Computed values

Within OFR2, tetragonal PtNi6Cu (P4/mmm) (remark: doubtful: it includes the strain energy of another functional's geometry) is found to have a formation energy from the elements of -0.01 eV/atom.
Within r2SCAN, L12 TiRh3 (strained +1.8% in shear between [110] and [001]) is found to have a density of states within about 0.2 eV of the Fermi energy of 0.866 states/eV per atom, a Fermi-surface average of vF of 4.228 10⁵ m/s, a total energy per atom referenced to zero strain of 2.512 meV/atom and a shearing stress of 3.212 GPa.
Within MACE-MPA-0 (machine-learned potential), tetragonal ZrNi2Si5 (I4/mmm) (remark: without LO-TO splitting) is found to have an ω_max(Γ) of 350 1/cm.
Cr3Fe (Pm-3n) was studied in PBEsol (remark: doubtful), where its density of states within about 0.2 eV of the Fermi energy equals 1.613 states/eV per atom, its G_VRH equals 138.7 GPa, its E_Hill equals 358.5 GPa, its elastic constant C11 equals 522.1 GPa, its elastic constant C12 equals 171.6 GPa and its elastic constant C44 equals 118.5 GPa.
Ti3Cu2AgS8 (R-3m) was studied in MS-B86bl, where its calculated Eg equals 0.00 eV.
NaMgYI6 (P312) (on the lattice of NaMgBiI6) was studied in SevenNet-l3i5+D3(BJ) (machine-learned potential), where its G_VRH equals 7.39 GPa, its E_Hill equals 19.63 GPa, its elastic constant C11 equals 32.17 GPa, its elastic constant C12 equals 16.39 GPa, its elastic constant C13 equals 12.76 GPa and its elastic constant C33 equals 25.56 GPa.
Within rev-vdW-DF2, Bi2Te3 (C2) (remark: doubtful: the gap is so narrow that the bands may be inverted) is found to have a reciprocal of the direction-averaged inverse hole effective mass of 0.150 mₑ. In the lab, Bi2Te3 (R-3m) shows a hole mass of 0.21 m_e (300 K).
Within PET-OMat-S (machine-learned potential), tetragonal Co5AlSi4 (P4/mmm) is found to have a B0 of 190 GPa.
rhombohedral Ge5SSe2Te2 (R-3m) (under 2 GPa) was studied in MACE-MPA-0 (machine-learned potential), where its mean atomic volume equals 23.1 A^3/atom.
tetragonal Co3GeTe4 (I-42m) (without spin polarization) was studied in HSE06 (remark: doubtful: it relaxed to a cell whose proportions differ from the given one's by over 8%), where its calculated Eg equals 0.00 eV.
tetragonal CaMgZnSi2 (I-4m2) was studied in LDA, where its formation energy from the elements equals -0.34 eV/atom.
Within r2SCAN-L, Ta5Al (Cmmm) (+1.5% uniaxial strain along [010]) is found to have a density of states within about 0.2 eV of the Fermi energy of 0.991 states/eV per atom.
Within MACE-MPA-0 (machine-learned potential), orthorhombic CoCu4Ti7 (Cmm2) is found to have a lowest q = 0 optical phonon frequency ν_opt (minus sign if imaginary) of 23.87 1/cm.
InAl3As3P (Amm2) was studied in revTPSS, where its calculated minimum vertical band gap equals 1.179 eV.
Within r2SCAN, LiCu2F6 (P321) is found to have a crystallographic density Dx of 4.428 g cm⁻³, an average nearest-neighbor distance of 1.874 Å, a unit cell dimension a of 4.972 Å, a c-axis length of 4.345 Å and a mean Cu-site bond distance (CN = 6) of 1.952 Å.
Sr3Fe3Si2NbO14 (P321) (spins up-up-down) was studied in PBEsol+SOC (remark: doubtful: differences from other cells or methods may come from unequal k-meshes, smearings or other settings), where its max. atomic spin moment ms equals 3.876 μB. As measured, Sr3Fe3Si2NbO14 (P321) has an ordered moment of 3.87 μB (for Fe, 1.8 K, neutron powder diffraction).
monoclinic Ta2Pd3Au4 (C2/m) was studied in HSE06, where its formation energy from the elements equals -0.30 eV/atom.
tetragonal Rb2CaMgBi2 (P-4m2) was studied in DD-RSH-CAM, where its calculated minimum vertical band gap equals 1.106 eV.
rhombohedral In6AlP3As4 (R3m) was studied in LDA, where its density of states within about 0.4 eV of the Fermi energy equals 0.457 states/eV per atom.
Within PBEsol, tetragonal Cr2Co3 (I4/mmm) (remark: doubtful) is found to have a spin polarization near the Fermi level of -15.87 % and a max. atomic spin moment ms of 0.298 μB.
Within PBEsol, monoclinic carbon dioxide (Cc) is found to have a mean atomic volume of 7.9 A^3/atom. In experiments on CO2 (Pa-3), the volume is 14.82 Å³/atom (150 K, diffraction).
rhombohedral AlInS2 (R-3m) (lattice parameters set to ScInS2 values) was studied in PBEsol, where its G_VRH equals 21.06 GPa, its E_Hill equals 54.52 GPa, its elastic constant C11 equals 77.55 GPa, its elastic constant C12 equals 26.98 GPa, its elastic constant C13 equals 26.03 GPa and its elastic constant C33 equals 85.60 GPa.
cubic NiSeS (P2_13) was studied in PET-OMat-S (machine-learned potential), where its formation energy from the elements equals -0.23 eV/atom.
Within SevenNet-l3i5 (machine-learned potential), Nb12O29 (C2/m) (+1.6% biaxial strain in the (100) plane) is found to have a total energy per atom referenced to zero strain of 5.352 meV/atom and an average in-plane normal stress (+ tensile, − compressive) of 3.628 GPa.
Within r2SCAN, rhombohedral CsICl6 (R-3) is found to have an absorption edge at α = 10 μm⁻¹ of 2.721 eV, an optical reflectance for 589 nm light of 19.13 %, an index of refraction n for 589 nm light of 2.555, an imaginary refractive index (589 nm) of 0.000, an index of refraction n for 193 nm light of 0.936 and an imaginary refractive index (193 nm) of 0.000.
tetragonal UFe2Si2 (I4/mmm) was studied in PET-OMat-S (machine-learned potential), where its elastic constant C44 equals 99.01 GPa and its Poisson's ratio (Voigt–Reuss–Hill average) equals 0.288.
Within PBEsol, cubic ReCo2Ge (Fm-3m) is found to have a mean atomic volume of 12.2 A^3/atom.
orthorhombic In3GaAs4 (Amm2) (under biaxial strain of +4.5% in the (001) plane, other dimensions fixed) was studied in PET-MAD-S 1.6 (machine-learned potential), where its total energy per atom referenced to zero strain equals 42.21 meV/atom and its average in-plane normal stress (+ tensile, − compressive) equals 4.787 GPa.
Ag2AuIn (P4/mmm) was studied in r2SCAN, where its B0 equals 102 GPa.
Mg2AgO6Br (R3) was studied in HSE03, where its calculated Eg equals 0.00 eV.
Within PET-OMat-S (machine-learned potential), MgZn3STe3 (R3m) is found to have a mean atomic volume of 28.3 A^3/atom.
γ-iron disilicide was studied in TM, where its density of states within about 0.2 eV of the Fermi energy equals 0.871 states/eV per atom, its Fermi-surface average of vF equals 4.110 10⁵ m/s and its energy relative to the Cmce phase equals 235.1 meV/atom.